{"compound": "ZrTi3V2C6", "space_group": "C2/m", "system": "Fe substituting for V, 1 in 6", "method": "hybrid DFT (HSE06)", "remark": "doubtful", "energy of substitution [eV]": 3.3}
{"compound": "Co5Ag3", "space_group": "P3m1", "method": "rMS-RPBEl", "remark": "doubtful: it includes the strain energy of another functional's geometry", "ΔH_f [eV/atom]": 0.3}
{"compound": "orthorhombic BiAlO3(0 0 1)", "space_group": "No. 54", "system": "film thickness 14.7 Å", "method": "MACE-MPA-0 (machine-learned potential)", "surface energy γ [J/m^2]": 1.3}
{"compound": "rhombohedral Te4O9", "space_group": "No. 148", "system": "As atom occupying a Te lattice site (6-fold site), 1 out of 8", "method": "HSE06+D3(BJ)", "remark": "doubtful: it includes the strain energy of another functional's geometry", "energy of substitution [eV]": 1.8}
{"compound": "Al2BP2As", "space_group": "I-4m2", "system": "Ge substituting for P, 1 in 18", "method": "hybrid DFT (HSE06)", "calculated largest energy gap near the Fermi level [eV]": 0.794, "calculated ε(lowest unoccupied) − ε(highest occupied) [eV]": 0.000}
{"compound": "hexagonal La2Cu3Ga6(10-10)", "space_group": "No. 189", "system": "film thickness 6.6 Å", "method": "DFT-PBEsol", "surface energy γ [J/m^2]": 1.3}
{"compound": "trigonal RuAgF6", "space_group": "No. 163", "system": "O atom occupying a F lattice site, 2.78% O doping", "method": "DFT-PBEsol", "unit-cell edge length a [angstrom]": 5.245, "c-axis length [angstrom]": 9.951, "⟨d_NN⟩ at the dopant site [angstrom]": 1.740, "ΔV/V (per-atom volumes) [%]": -1.718}
{"compound": "cubic Ra2LuMoO6(1 1 0)", "space_group": "No. 225", "system": "film thickness 11.8 Å", "method": "r²SCAN+D3(BJ)", "work function [eV]": 2.8}
{"compound": "tetragonal Y2BiO2", "space_group": "No. 139", "system": "Mg atom occupying an Y lattice site, 1 out of 10", "method": "vdW-DF3-opt2", "DOS near E_F (about ±0.4 eV) [states/eV per atom]": 0.139}
{"compound": "tetragonal IrGaAl4(0 1 0)", "space_group": "No. 141", "system": "film thickness 4.2 Å", "method": "hybrid DFT (HSE06)", "DOS near E_F (about ±0.2 eV) [states/eV per atom]": 0.370}
{"compound": "tetragonal Sc5Pd2Au", "space_group": "No. 140", "method": "hybrid DFT (HSE06)", "DOS near E_F (about ±0.4 eV) [states/eV per atom]": 0.745}
{"compound": "trigonal GaAl3As2Sb2(11-20)", "space_group": "No. 156", "system": "film thickness 6.3 Å", "method": "DFT (LDA)", "calculated electronic band gap [eV]": 0.6}
{"compound": "Sr3Pd4Sb4", "space_group": "Pmmm", "system": "neutral Sr vacancy (12-fold site), 33-atom cell, from the pure elements", "method": "DFT-PBEsol", "formation enthalpy [eV]": 3.7}
{"compound": "LaBiAl2O6", "space_group": "R3", "system": "neutral La-on-Al antisite (site 2 of 2), 40-atom cell, from the pure elements", "method": "DFT-PBEsol", "formation enthalpy [eV]": 4.4}
{"compound": "hexagonal CaLaPd4Ge2(11-20)", "space_group": "No. 187", "system": "film thickness 8.7 Å", "method": "DFT (r2SCAN)", "surface energy γ [J/m^2]": 1.1}
{"compound": "monoclinic ordered Sb2Se1.5Te1.5", "space_group": "No. 8", "method": "r²SCAN+D3(BJ)", "unit-cell edge length a [angstrom]": 20.22, "b-axis lattice constant [angstrom]": 4.152, "c-axis length [angstrom]": 7.189, "crystallographic density D_x [g/cc]": 6.135, "average nearest-neighbour interatomic distance [angstrom]": 2.914, "conventional unit cell angle β [deg]": 96.88}
{"compound": "cubic Laves phase YbIr2", "method": "DFT (r2SCAN)", "remark": "doubtful: two programs disagree under PBEsol", "volume [A^3/atom]": 17, "experiment": "volume = 17.37 Å³/atom (diffraction)"}
{"compound": "rhombohedral MgCdZn2Te4", "space_group": "No. 160", "method": "DFT-PBEsol", "calculated lowest direct band-gap energy E_dir [eV]": 0.902}
{"compound": "Ti4CoBi2", "space_group": "I4/mcm", "system": "(101) surface, 6.5 Å film", "method": "DFT (LDA)", "remark": "doubtful: it includes the strain energy of another functional's geometry", "surface energy γ [J/m^2]": 1.8}
{"compound": "hexagonal BaCuAs", "space_group": "No. 194", "system": "neutral Cu self-interstitial, 24-site supercell, all Δμ = 0 relative to the elemental phases", "method": "SG4", "remark": "doubtful: it includes the strain energy of another functional's geometry", "formation enthalpy [eV]": 1.8}
{"compound": "cubic ZnSn2", "space_group": "No. 225", "system": "Cu atom occupying a Zn lattice site, 1 out of 8", "method": "DFT (r2SCAN)", "remark": "doubtful", "DOS near E_F (about ±0.4 eV) [states/eV per atom]": 0.301}
{"compound": "tetragonal Zr5Te4", "space_group": "No. 87", "method": "optB88-vdW", "DOS near E_F (about ±0.4 eV) [states/eV per atom]": 0.688}
{"compound": "Ca2Ag", "system": "(10-10) slab, roughly 7 Å in thickness, outermost Ca sites occupied by Sr", "method": "hybrid DFT (HSE06)", "work function [eV]": 2.5}
{"compound": "Na2TeO3", "space_group": "P21/c", "system": "P substituting for O (site 3 of 3), 1 in 24", "method": "DFT (r2SCAN)", "cell spin magnetic moment [μ_B]": 1, "largest atomic spin magnetic moment [μ_B]": 0.478}
{"compound": "tetragonal Nb2Cu(1 0 0)", "space_group": "No. 129", "system": "film thickness 8.1 Å", "method": "PET-OMat-S (machine-learned potential)", "surface energy γ [J/m^2]": 2.1}
{"compound": "hexagonal Sc3NiGa3Ge2(10-10)", "space_group": "No. 189", "system": "film thickness 11.4 Å", "method": "HSEsol", "remark": "doubtful: it includes the strain energy of another functional's geometry", "surface energy γ [J/m^2]": 1.1}
{"compound": "orthorhombic VMo2(0 0 1)", "space_group": "No. 63", "system": "film thickness 13.0 Å", "method": "DFT (r2SCAN)", "average nearest-neighbour interatomic distance [angstrom]": 2.625, "film thickness measured between the outermost atomic centers [angstrom]": 10.84, "shortest interatomic distance d_min [angstrom]": 2.576}
{"compound": "orthorhombic Ga5AlSb6", "space_group": "No. 25", "system": "In atom occupying an Al lattice site, 1 out of 4", "method": "DFT (LDA)", "calculated ε(lowest unoccupied) − ε(highest occupied) [eV]": 0.000}
{"compound": "IrPt8", "space_group": "I4/mmm", "system": "(100) surface, 8.3 Å film", "method": "DFT (r2SCAN)", "average nearest-neighbour interatomic distance [angstrom]": 2.675, "film thickness measured between the outermost atomic centers [angstrom]": 6.775, "shortest interatomic distance d_min [angstrom]": 2.651}
{"compound": "Ta5Mo4", "space_group": "P-3m1", "system": "Hf substituting for Ta (site 3 of 3), 1 in 20", "method": "r²SCAN+SOC", "remark": "doubtful: it includes the strain energy of another functional's geometry", "energy of substitution [eV]": 0.6}
{"compound": "Pt9Zn2Sn", "space_group": "P4/mmm", "system": "Pd substituting for Pt (site 2 of 4), 1 in 18", "method": "DFT (r2SCAN)", "unit-cell edge length a [angstrom]": 3.944, "c-axis length [angstrom]": 11.79, "⟨d⟩ from the doped site to its 12 NNs [angstrom]": 2.756, "ΔV/V (per-atom volumes) [%]": -0.078}
{"compound": "CaCu2GaGe", "space_group": "Imm2", "system": "neutral Ge vacancy, 25-atom cell, from the pure elements", "method": "hybrid DFT (HSE06)", "remark": "doubtful: it includes the strain energy of another functional's geometry", "formation enthalpy [eV]": 1.4}